DFT results

With LDA, we obtain for ε-diindium trisulfide an average volume per atom of 21.3 Å³ per atom. Measurements on it find a volume of 21.83 Å³/atom (diffraction).
Calculations on hcp zinc metal (No. 194) with PET-MAD-S 1.6 (machine-learned potential) yield an average volume per atom of 15.1 Å³ per atom. When Zn (P63/mmc) is measured, the volume is 15.21 Å³/atom (diffraction).
With PET-OMAD-S (machine-learned potential), we obtain for cadmium(II) telluride (No. 36) an average volume per atom of 34.3 Å³ per atom. As measured, CdTe (F-43m) has a volume of 34.01 Å³/atom (diffraction).
Calculations on B1 barium monotelluride with PBEsol yield an average volume per atom of 41.9 Å³ per atom. Experimentally, it has a volume of 42.62 Å³/atom (diffraction).
Calculations on LiGa (Fd-3m) with PET-OMAD-S (machine-learned potential) yield an average volume per atom of 14.6 Å³ per atom. Experiment gives it a volume of 14.67 Å³/atom (diffraction).
With LDA, we obtain for AlInSb2 (No. 115) an average volume per atom of 30.8 Å³ per atom.
Calculations on TiMo3 (No. 65) with PET-OMAD-S (machine-learned potential) yield an average volume per atom of 15.3 Å³ per atom.
Calculations on PtRh (R-3m) with SevenNet-l3i5 (machine-learned potential) yield an average volume per atom of 15.0 Å³ per atom.
Calculations on AlHfC2 (No. 187) with PET-OMat-S (machine-learned potential) yield an average volume per atom of 13.4 Å³ per atom.
Calculations on L12 scandium trialuminide (at 10 GPa) with PET-MAD-S 1.6 (machine-learned potential) yield an average volume per atom of 15.6 Å³ per atom.
Calculations on Cu3AlGa2O6 (No. 12) with PBEsol yield an average volume per atom of 10.6 Å³ per atom.
Calculations on Au3Cu (Pm-3m) with r²SCAN yield an average volume per atom of 16.1 Å³ per atom. In the lab, it shows a volume of 15.58 Å³/atom (diffraction).
Calculations on rock-salt caesium hydride with r2SCAN+D3(BJ) yield an average volume per atom of 31.6 Å³ per atom. When it is measured, the volume is 32.40 Å³/atom (diffraction).
Calculations on delta-titanium(II) hydride (at 4.5 GPa) with PBE yield an average volume per atom of 7.0 Å³ per atom. Measurements on TiH2 (Fm-3m) at ambient pressure find a volume of 7.42 Å³/atom (diffraction).
With PBEsol, we obtain for CdZnS2 (No. 186) an average volume per atom of 21.9 Å³ per atom.
With MACE-MPA-0+D3(BJ) (machine-learned potential), we obtain for rock-salt MgSe (Fm-3m) (at 4.5 GPa) an average volume per atom of 18.8 Å³ per atom.
Calculations on HfNbCSi (No. 123) with r²SCAN yield an average volume per atom of 14.9 Å³ per atom.
Calculations on germanium(IV) oxide (No. 225) with PBE yield an average volume per atom of 9.4 Å³ per atom. When GeO2 (P42/mnm) is measured, the volume is 9.23 Å³/atom (diffraction).
Calculations on rock-salt BaSe (Fm-3m) (+2% biaxial strain in the (001) plane) with SevenNet-0+D3(BJ) (machine-learned potential) yield an average volume per atom of 36.8 Å³ per atom. In the lab, unstrained BaSe (Fm-3m) shows a volume of 35.94 Å³/atom (diffraction).
With GFN1-xTB (tight binding), we obtain for rock-salt lead monoselenide (No. 225) an average volume per atom of 26.0 Å³ per atom. In experiments on it, the volume is 28.45 Å³/atom (120 K, diffraction).
Calculations on cubic rhenium(VI) oxide with PBEsol yield an average volume per atom of 13.1 Å³ per atom. Experiment gives it a volume of 13.02 Å³/atom (diffraction).
Calculations on Sr2PbO3 (Immm) with r²SCAN yield an average volume per atom of 17.5 Å³ per atom.
With MEAM (force field), we obtain for vanadium metal (No. 229) (+0.5% biaxial strain in the (001) plane) an average volume per atom of 14.0 Å³ per atom. When unstrained V (Im-3m) is measured, the volume is 13.88 Å³/atom (diffraction).
Calculations on HfTa2C3 (P-3m1) with PBE yield an average volume per atom of 11.4 Å³ per atom.